HSE06@PBE gives the (001) surface of α-cristobalite SiO2 (P43212) (8.8 Å film) a calculated lowest direct bandgap of 5.572 eV. In experiments on bulk SiO2 (P42/mnm), the optical gap is 8.75 eV (single crystal, 290 K, optical absorption threshold). DFT (PBEsol) gives Ge<sub>2</sub>SnN<sub>4</sub> (I-42d, #122) (remark: doubtful: it includes the strain energy of another functional's geometry) a formation energy of -0.06 eV per atom. HSE06@PBE predicts that a Ge atom occupying an Al lattice site (Ge<sub>Al</sub>) (site 1 of 2) in defect chalcopyrite Al<sub>2</sub>ZnSe<sub>4</sub> (substitution level 1/10) has a calculated maximum gap around the Fermi energy of 1.507 eV, a calculated energy of the lowest unoccupied state relative to the highest occupied state of 0.584 eV, a total spin moment per cell of 0.990 Bohr magnetons and a largest atomic spin magnetic moment of 0.120 Bohr magnetons. In experiments on undoped Al2ZnSe4 (I-4), the band gap is 3.68 eV (single crystal, 10 K, direct, from A exciton series limit, E||c, excitonic reflection spectra). WC predicts that an Al atom occupying a Si lattice site (Al<sub>Si</sub>) (next to 4 C) in SiC (Pmma, #51) (substitution level 1/16) has a density of electronic states g(E) within roughly 0.4 eV on either side of the Fermi level of 0.103 states/eV per atom. HSE06+D3(BJ) gives Pb<sub>2</sub>K<sub>2</sub>Si<sub>2</sub>O<sub>7</sub> (10-10) (P-3, #147) (slab thickness = 14.9 Å) a calculated E<sub>g</sub> of 4.21 eV. DFT (PBE) gives bcc W (111) (slab thickness = 5.5 Å) a work function Φ of 4.19 eV. In the lab, it shows a work function of 4.49 eV (bcc, (111) face, mean of 11 values, field emission). MACE-MPA-0 (machine-learned potential) gives a neutral P antisite on the Ga site (P<sub>Ga</sub>) (site 2 of 6) in Ga<sub>3</sub>PAs<sub>2</sub> (P3m1, #156) (36-atom simulation cell, with respect to the elemental phases) a defect formation energy of 2.17 eV. DFT (PBE) predicts that Zr<sub>3</sub>CeO<sub>8</sub> (Pm-3m, #221) (remark: doubtful: it includes the strain energy of another functional's geometry) has a mixing enthalpy with respect to Fm-3m CeO<sub>2</sub> and Fm-3m ZrO<sub>2</sub> of 34.05 meV per atom. HSE06@PBE predicts that a freestanding sheet of InBi<sub>2</sub>SbTe<sub>6</sub> (remark: doubtful) has a conduction band minimum below the vacuum level of 4.59 eV. r2SCAN meta-GGA predicts that TlCu<sub>2</sub>Se<sub>2</sub> (101) (I4/mmm, #139) (slab thickness = 7.3 Å) has a calculated E<sub>g</sub> of 0.00 eV. PW91 predicts that Te substituting for Cl (site 2 of 3) in Li6Cl5Br (P2/m) (1 in 10) (remark: doubtful: the moment doesn't fit the electron count, so bands are partly filled on this k-mesh) has a calculated maximum gap around the Fermi energy of 3.813 eV and a calculated energy of the lowest unoccupied state relative to the highest occupied state of 0.000 eV. DFT (PBE) predicts that AlInPSb (P3m1, #156) has a density of electronic states g(E) within roughly 0.4 eV on either side of the Fermi level of 0.118 states/eV per atom. DFT (PBE) gives Ag4AlIn3Te8 (C2) (remark: doubtful: the gap is so narrow that the bands may be inverted) a hole effective mass (harmonic mean over directions) of 0.091 mₑ. vdW-DF-cx predicts that Sr2ZrPbO6 (P4/mbm) has an electron band mass of 0.32 mₑ. r2SCAN meta-GGA gives beta-tin Si (001) (slab thickness = 6.6 Å) (remark: doubtful: it includes the strain energy of another functional's geometry) a surface energy γ of 0.97 J/m². In experiments on Si (Fd-3m), the surface energy is 1.24 J/m². DFT (PBEsol) gives a Ti atom occupying a Nb lattice site (Ti<sub>Nb</sub>) in NbZrC<sub>2</sub> (R-3m, #166) (substitution level 1/7) a substitution energy of -0.32 eV. PBE0@PBE gives a film, in (110) orientation, of Cd<sub>2</sub>As<sub>2</sub>O<sub>7</sub> (around 11 angstroms thick, outermost oxygen swapped out for sulfur) a calculated lowest direct bandgap of 4.001 eV. r2SCAN+D3(BJ) gives a two-dimensional (2D) nanosheet of In4TeSeS2 (Cm) (3-layer stack) (remark: doubtful) a conduction band minimum below the vacuum level of 4.16 eV. PET-OMat-S (machine-learned potential) predicts that NiPdGeSi (Pmn2<sub>1</sub>, #31) has a volume per atom of 14.4 Å^3/atom. r2SCAN+D3(BJ) gives a Br atom occupying a Se lattice site (Br<sub>Se</sub>) (site 2 of 4) in Hf<sub>3</sub>WSe<sub>8</sub> (Pmm2, #25) (substitution level 1/16) a density of electronic states g(E) within roughly 0.4 eV on either side of the Fermi level of 0.465 states/eV per atom. PBE0@PBE gives GeSi<sub>5</sub> (010) (Imm2, #44) (11.6 Å slab, dangling bonds saturated with H) a conduction band minimum below the vacuum level of 3.06 eV. rSCAN predicts that D019 Co<sub>3</sub>Nb (0001) (slab thickness = 8.3 Å) has a density of electronic states g(E) within roughly 0.2 eV on either side of the Fermi level of 1.535 states/eV per atom. DFT-LDA gives a neutral Sc vacancy in ScGe2SbTe5 (P3m1) (36-atom cell, from the pure elements) (remark: doubtful: it includes the strain energy of another functional's geometry) a defect formation energy of 4.62 eV. DFT (PBEsol) predicts that TiSi (Cmmm, #65) (ε<sub>biaxial</sub> = +1.2%, strain plane (100)) has a density of electronic states g(E) within roughly 0.4 eV on either side of the Fermi level of 0.607 states/eV per atom.